formula & space group & measured & method & average volume per atom [Å³/atom] \\
\hline
orthorhombic Sn₂CaSe₃ & Immm & - & r2SCAN+rVV10 & 27 \\
monoclinic PuRb₂O₂Br₄ & C2/m & - & r2SCAN+U & 32 \\
hexagonal ZnAuSr & P6̄m2 & - & r²SCAN & 25 \\
rhombohedral HfZnLa₂O₆ & R3̄ & - & r²SCAN & 13 \\
C9H10ClN3O & P-1 & volume 9.92 Å³/atom (293 K, diffraction) & r2SCAN+rVV10 & 9 \\
Tl2InAlTe4 & C2 & - & r2SCAN+rVV10 & 35 \\
C22H19NOSe & P1 & volume 10.32 Å³/atom (100 K, diffraction) & r2SCAN+rVV10 & 10 \\
rhombohedral CoNa₆Br₆Cl₂ & R3̄m & - & r2SCAN+U+rVV10 & 25 \\
cubic TlRbFr₂Br₆ & Fm3̄m & - & r2SCAN+rVV10 & 41 \\
tetragonal GaCrMn₂ & P4/mmm & - & r²SCAN & 15 \\
hexagonal NpRb₂Si₃O₉ & P6₃/m & - & r2SCAN+U & 16 \\
cubic Sn₆Ir₇Sc₄ & Im3̄m & - & r²SCAN & 18 \\
rhombohedral Cm₆OsO₁₂ & R3̄ & - & r²SCAN & 15 \\
Au2PbP2 & Cmcm & volume 20.64 Å³/atom (diffraction) & r²SCAN & 21 \\
monoclinic FeSrF₄ & C2/c & - & r2SCAN+U & 14 \\
Hf2TiPd2Cu2As4 & Pm & - & r²SCAN & 17 \\
orthorhombic CoTmSi₂ & Cmcm & - & r²SCAN & 16 \\
cubic Fr₂SiCl₆ & Fm3̄m & - & r2SCAN+rVV10 & 30 \\
tetragonal UPrBa₂O₆ & I4/m & - & r2SCAN+U & 17 \\
RbNaSr2Br6 & R3 & - & r2SCAN+rVV10 & 37 \\
monoclinic InCu₂TeS₂ & Cc & - & r²SCAN & 22 \\
tetragonal RhAcPN & P4/nmm & - & r²SCAN & 17 \\
monoclinic NpHo₂Rb₂Se₆ & C2/m & - & r2SCAN+rVV10 & 32 \\
Bi3InSe6 & P21/m & - & r2SCAN+rVV10 & 28 \\
triclinic V₃Ra₂HP₆O₂₂ & P1̄ & - & r2SCAN+U & 13 \\
hexagonal ZrTh₂B₆C₃ & P6/mmm & - & r²SCAN & 11 \\
rhombohedral HfSc₃K₃Se₈ & R3̄m & - & r2SCAN+rVV10 & 27 \\
orthorhombic FeMn₅Nb₆ & Immm & - & r²SCAN & 14 \\
Cs3K(TeO3)2 & P-3m1 & - & r2SCAN+rVV10 & 24 \\
trigonal Y₃GeTe₂ & P3̄m1 & - & r2SCAN+rVV10 & 28 \\
tetragonal ZnRh₅ & P4/mmm & - & r²SCAN & 14 \\
orthorhombic Fe₄Ba₅S₁₁ & Pmn2₁ & volume 25.83 Å³/atom (diffraction) & r2SCAN+rVV10 & 26 \\